Computed values

formula & space group & case & theory & remark & result & experimental value \\
\hline
CaSnN2 & Pna21 & - & HSE06 & - & calculated minimum direct band gap 2.49 eV; calculated electronic band gap Eg with SOC included 2.49 eV & CaSnN2 (R-3m): band gap = 2.3 eV (UV-vis diffuse reflectance) \\
(001) W2B surface & I4/mcm & - & RPBE & - & work function φ 4.86 eV & - \\
YFe4Si2 & Pnnm & - & r2SCAN & - & D_calc 6.15 g/cm^3; decomposition energy ΔEd (compound minus competing phases) 31 meV/atom; cohesive energy (E_coh) 4.98 eV atom⁻¹; electronic DOS g(EF) 0.42 per eV per atom & - \\
(100) Tl2HgSiTe4 surface & I-42m & - & r2SCAN & - & surface energy γ 0.17 J/m^2 & - \\
η-Ti3NiAl2N & - & V(N)^0 center & r2SCAN & - & ΔM_tot per vacancy 0.00 μB & - \\
Ti2InN & P63/mmc & - & r2SCAN & - & highest Γ-point phonon frequency without LO–TO splitting 575 cm⁻¹ & - \\
MgCdZn2S4 & I-42m & - & r2SCAN+rVV10, without spin-orbit coupling, over all directions & - & me* 0.22 m_e & - \\
Zr2B & I4/m & - & r2SCAN & - & bulk modulus K 132 GPa & - \\
CoPt3Si8 & Pm-3m & - & r2SCAN & - & magnetic moment 0.00 μ_B/atom & - \\
Ru3Al2B2 & Cmmm & - & r2SCAN & - & ΔHf -0.52 eV atom⁻¹ & - \\
Sr3SbBO3 & P63/mmc & - & an estimate of Ce³⁺'s light (r2SCAN+U ΔSCF and a learned potential's force constants) & - & estimated Ce³⁺ Stokes shift 0.07 eV; estimated PL linewidth of each Ce(III) doublet component at room temperature 107 meV & - \\
Ag2InGaSe4 & I-4 & - & r2SCAN & - & D_calc 5.62 g/cm^3; decomposition energy ΔEd (compound minus competing phases) 1 meV/atom; cohesive energy (E_coh) 3.17 eV atom⁻¹ & - \\
NdAg6Zn6 & Immm & - & RPBE & −0.28 eV and +0.22 eV on other faces & E_ads(O) from RPBE -0.60 eV & - \\
Nb6AlSn & Pm-3 & - & r2SCAN & - & V/N 18.0 Å³/atom & - \\
Cu4Al & P213 & - & r2SCAN & - & ΔHf -0.12 eV atom⁻¹ & - \\
Fe3Si & Fm-3m & - & r2SCAN & - & average vacancy-set energy 0.74 eV & - \\